Simulation summary

LDA predicts that ZnMnSi [P4/nmm] (remark: not the ground state) has a calculated E$_{gap}$ of 0.00 eV.

PBEsol gives SnCdS$_{2}$ [C2/m] (-1.2% isotropic strain within the (001) plane) (remark: without LO-TO splitting) a highest Γ-point phonon frequency of 245 1/cm.

PET-OMat-S (machine-learned potential) gives Y4FeRuNi2 [I4/mmm] (-2.25% biaxial strain in the (110) plane) a lowest Γ-point phonon frequency excluding acoustic modes (imaginary reported as negative) of 81.21 1/cm.

r²SCANh gives Cs2NaIrCl6 [Fm-3m] (-0.8% uniaxial strain along [110]) a calculated E$_{gap}$ of 2.82 eV.

HSE06 gives BiAlCa$_{2}$O$_{6}$ [I4/m] (at the lattice parameters of Sr$_{2}$AlBiO$_{6}$) a mean NN distance of 2.072 Å and a Ca-site bond length averaged over the 8 nearest neighbours of 2.639 Å.

LDA predicts that AlAuHf [P$\bar{6}$m2] has an E$_{f}$ of -0.61 eV atom⁻¹.

PBEsol predicts that RuMoNb$_{2}$ [Fm$\bar{3}$m] has a bulk modulus of 249 GPa.

AM05 gives Nb$_{2}$MgO$_{6}$ [P2$_{1}$/c] (remark: doubtful: it includes the strain energy of another functional's geometry) an E$_{f}$ of -2.63 eV atom⁻¹. In the lab, Nb2MgO6 (Pbcn) shows a formation enthalpy of -2576 kJ/mol, or -2.966 eV/atom (powder, DSC heat of reaction of MgO with Nb2O5).

PBEsol predicts that Al$_{2}$Ru$_{5}$ [R$\bar{3}$m] (remark: without LO-TO splitting) has a highest Γ-point phonon frequency of 341 1/cm.

PBEsol predicts that Ga$_{2}$Au$_{2}$MgBa [P$\bar{3}$m1] (remark: doubtful) has a phonon resistivity ρ$_{ph}$ parallel to c at T = 300 K of 455.3 μΩ·cm.

PBEsol predicts that Ac$_{2}$O$_{3}$ [P$\bar{3}$m1] (under 16 GPa pressure) has an average volume per atom of 15.7 A^3/atom. As measured, Ac2O3 (P-3m1) at ambient pressure has a volume of 18.16 Å³/atom (diffraction).

HSE06+BSE predicts that ZnMgRb$_{2}$F$_{6}$ [Fm$\bar{3}$m] has a binding energy E$_{bind}$ of the lowest momentum-direct exciton of 2.226 eV and a BSE refractive index at 589 nm of 1.556.

r2SCAN gives Mg$_{3}$BeTe$_{3}$S [Cm] an average volume per atom of 27.7 A^3/atom.

MACE-MPA-0 (machine-learned potential) predicts that AuNbZr$_{2}$N [P4/mmm] (remark: without LO-TO splitting) has a highest Γ-point phonon frequency of 440 1/cm.

LDA gives Zn$_{3}$HfMg$_{2}$ [P4/mmm] an average volume per atom of 16.1 A^3/atom.

PBEsol predicts that PbCuCs$_{2}$F$_{6}$ [Fm$\bar{3}$m] (at the lattice parameters of Cs$_{2}$AgPbF$_{6}$) has a density of states within about 0.2 eV of the Fermi energy of 0.383 states/eV per atom, a spin polarisation near the Fermi level of -97.64 % and a maximum local spin moment of 0.697 Bohr magnetons.